Computed values

| compound | space group | system | functional | remark | computed smallest valence-to-conduction band gap at the same k-point [eV] | experiment |
|---|---|---|---|---|---|---|
| perovskite YGaO3 | Pnma | - | r2SCAN | - | 4.731 | - |
| cubic CaTiO3 | - | - | GLLB-SC | - | 4.449 | CaTiO3 (orthorhombic perovskite, Pnma): smallest direct gap 3.5 eV (Gamma-Gamma, approximate) |
| La3YO6 | Pm | -0.5% isotropic strain within the (001) plane | LDA | - | 3.868 | - |
| BiSbTe3 | - | sheet | PBE0@PBE | - | 1.940 | - |
| InTe | - | ultrathin sheet | LDA | - | 1.282 | - |
| argutite (GeO2) | - | uniaxial strain ∥ [001]: -4.5% | HSE06@PBE | - | 3.739 | unstrained GeO2 (rutile, P42/mnm): band gap 4.68 eV (10 K, optical absorption) |
| PbAs2O6 | P-31m | - | HSE06 | - | 3.801 | - |
| cadmoselite (CdSe) | - | +1.5% shear deformation between [11-20] and [1-100] | HSEsol | - | 1.575 | unstrained CdSe (α, P63mc): band gap 1.74 eV (298 K) |
| GeSiO4 | P63mc | - | PBE0+D3(BJ)-ATM | - | 7.071 | - |
| CdCl2-type CdBr2 | - | - | r²SCAN+rVV10 | - | 3.531 | band gap 4.47 eV |
| corundum-type In2O3 | R-3c | - | PBEsol | - | 1.202 | In2O3 (Ia-3): band gap 2.6 eV |
| Pb2ZrTiO6 | I4/m | +3% biaxial strain in the (001) plane | PBEsol | - | 2.163 | - |
| InGaAl2P4 | Pmm2 | - | HSE06@PBE | - | 2.280 | - |
| Ba3In2O5F2 | I4/mmm | - | HSE03 | - | 4.184 | - |
| HfZr2TiO8 | I-4 | +3% biaxial strain in the (001) plane | HSE06 | - | 4.898 | - |
| α-GaN | - | -2% isotropic strain within the (0001) plane | AM05 | - | 1.984 | unstrained GaN (P63mc): band gap 3.3 eV (298 K) |
| In3Al2As2Sb3 | Imm2 | under biaxial strain of -2.25% in the (001) plane, other dimensions fixed | PBE | doubtful: the gap is so narrow that the bands may be crossed or inverted | 0.141 | - |
| In2S2Se | Cc | -1.5% isotropic strain within the (001) plane | PBEsol | doubtful: the gap is so narrow that the bands may be crossed or inverted | 0.256 | - |
| InAlP2 | P3m1 | +2% biaxial strain in the (11-20) plane | PBE0@PBE | - | 2.670 | Al0.5In0.5P (alloy, F-43m): smallest direct gap 2.69 eV (film, 5 K) |
| GaInAl2N4 | P4/mmm | at 2 GPa | HSE06@PBE | - | 3.617 | - |
| 4H-ZnS | P63mc | initial structure: P63mc, variant 2 | HSE06@PBE | - | 3.365 | band gap 3.85 eV (4H) |
| Cd7ZnS8 | P3m1 | +1.6% isotropic strain within the (11-20) plane | PBEsol | - | 0.974 | - |
| InLi3H8N4 | I-4 | - | HSE06@PBE | - | 2.084 | - |
| wurtzite SiGe | - | - | HSEsol | - | 0.955 | - |
| WMo3Se2Te6 | Imm2 | - | PBE0 | - | 1.696 | - |
| CdMg5Te6 | C2 | - | LDA | - | 1.141 | - |
| Mo2SeTe3 | P3m1 | -1.5% isotropic strain within the (0001) plane | HSE06@PBE | - | 1.462 | - |
| WSSe | - | sheet | HSE06 | - | 2.385 | - |
| MgCdZn2O4 | Amm2 | +0.75% uniaxial strain along [010] | HSE06@PBE | - | 2.227 | - |
| InVP2I2 | Pm | - | r2SCAN | doubtful: the gap is so narrow that the bands may be crossed or inverted | 0.601 | - |
| GeSi2N4 | Imma | ε = +2.4% along [100], all other strain components zero | PBEsol | - | 1.671 | - |
| GaAlAsSb | Pmm2 | -3% isotropic strain within the (001) plane | PBE | doubtful: the gap is so narrow that the bands may be crossed or inverted | 0.248 | - |